Within DFT (r2SCAN), NdOF in Pnma is found to have an enthalpy of formation of -4.06 eV atom⁻¹. Experimentally, NdOF (R-3m) has a formation enthalpy of -1202 kJ/mol, or -4.152 eV/atom (powder, 298 K, oxide melt drop solution calorimetry).

orthorhombic Sr₂OIF in Cmme was studied in r2SCAN+rVV10, where its enthalpy of formation equals -3.11 eV atom⁻¹.